thortveitite (scandium pyrosilicate) by a Pourbaix diagram (r²SCAN, with tabulated energies of ions and oxides) -> log₁₀ S (solubility S in mol kg⁻¹) at pH = 13, E = 1 V -4.3
zircon-type ZrSiO$_4$ by a Pourbaix diagram (r²SCAN, with tabulated energies of ions and oxides) -> log₁₀ S (solubility S in mol kg⁻¹) at pH = 13, E = 1 V -4.8
Ca3In2Si3O12 [Ia-3d] by a Pourbaix diagram (r²SCAN, with tabulated energies of ions and oxides) -> log₁₀ S (solubility S in mol kg⁻¹) at pH = 13, E = 1 V -4.0
Cd$_3$Sc$_2$Si$_3$O$_{12}$ [Ia-3d] by a Pourbaix diagram (r²SCAN, with tabulated energies of ions and oxides) -> log₁₀ S (solubility S in mol kg⁻¹) at pH = 13, E = 1 V -4.3